Bi2SnTe4 (R-3m, No. 166) / r2SCAN+rVV10 / average volume per atom 34.0 Å3/atom
Sr3LaP3 (R3c, No. 161) / r2SCAN+rVV10 / average volume per atom 27.7 Å3/atom
rock-salt HfC (Fm-3m) / r2SCAN meta-GGA / average volume per atom 12.5 Å3/atom
Mg2BeN2 (I4/mmm) / r2SCAN meta-GGA / average volume per atom 14.1 Å3/atom
ReAlSi (P4/nmm, No. 129) / r2SCAN+rVV10 / average volume per atom 13.4 Å3/atom
TiGe2O6 (P42/mnm) / HSE06 hybrid DFT / average volume per atom 9.6 Å3/atom
LiSiC2 (I41/amd) / r2SCAN meta-GGA / average volume per atom 16.1 Å3/atom
ilmenite-type TiSnO3 / r2SCANh / average volume per atom 16.1 Å3/atom
Hf3Nb3Sb2 (R32, No. 155) / r2SCAN+rVV10 / average volume per atom 19.6 Å3/atom
rock-salt ZnS / HSE06 hybrid DFT / average volume per atom 16.4 Å3/atom; vs experimental value: ZnS (4-layer polytype, P63mc): volume = 19.81 Å³/atom (diffraction)
PtGe2 (Pnnm, No. 58) / r2SCAN meta-GGA / average volume per atom 17.7 Å3/atom; vs experimental value: volume = 17.39 Å³/atom (diffraction)
Na12Sr2Ca(CN2)9 (P-3m1) / r2SCAN meta-GGA / average volume per atom 13.5 Å3/atom
CaB3C (P4/mbm, No. 127) / r2SCAN meta-GGA / average volume per atom 9.4 Å3/atom
LiVO3 (C2/c, No. 15) / r2SCAN meta-GGA / average volume per atom 12.9 Å3/atom
TlTaO3 (Pm-3m) / DFT (PBEsol) / average volume per atom 13.1 Å3/atom
Cu3ZnS3Cl (R3m, No. 160) / r2SCAN meta-GGA / average volume per atom 18.5 Å3/atom
Mg2HgCdS4 (Pmm2, No. 25) / r2SCAN meta-GGA / average volume per atom 24.0 Å3/atom
BiScS3 (R3m, No. 160) / vdW-DF-cx / average volume per atom 23.1 Å3/atom
SrZnOSe (Cmcm, No. 63) / rev-vdW-DF2 / average volume per atom 18.9 Å3/atom
Rb2PrSbSe4 (P2_1/m, No. 11) / r2SCAN+rVV10 / average volume per atom 31.9 Å3/atom
Ca6MgNiPt (Immm, No. 71) / r2SCAN meta-GGA / average volume per atom 29.7 Å3/atom
RhPTe (Pbca, No. 61) / r2SCAN meta-GGA / average volume per atom 19.0 Å3/atom
Fe3Te (P4/nmm) / DFT (PBEsol) / average volume per atom 15.4 Å3/atom
mariinskite (BeCr2O4) / r2SCAN+U / average volume per atom 9.1 Å3/atom
OsIr3Al4 (Im-3m) / DFT (PBEsol) / average volume per atom 13.3 Å3/atom
GeSbTe (P-3m1) / r2SCAN+rVV10 / average volume per atom 29.1 Å3/atom
Mg2WMoN4 (P-6m2, No. 187) / r2SCAN meta-GGA / average volume per atom 9.7 Å3/atom
Sr9Ni7O21 (R-3c, No. 167) / r2SCAN+U / average volume per atom 12.5 Å3/atom
Pa3SnN4 (P4/mmm, No. 123) / r2SCAN meta-GGA / average volume per atom 17.4 Å3/atom
Pt16Sn16S15 (R3, No. 146) / r2SCAN meta-GGA / average volume per atom 19.8 Å3/atom
Bi2GaO5 (C2/c, No. 15) / r2SCAN+rVV10 / average volume per atom 14.5 Å3/atom
CuScS2 (Pnma, No. 62) / r2SCANh / average volume per atom 18.2 Å3/atom; vs experimental value: CuScS2 (P3m1): volume = 18.40 Å³/atom (diffraction)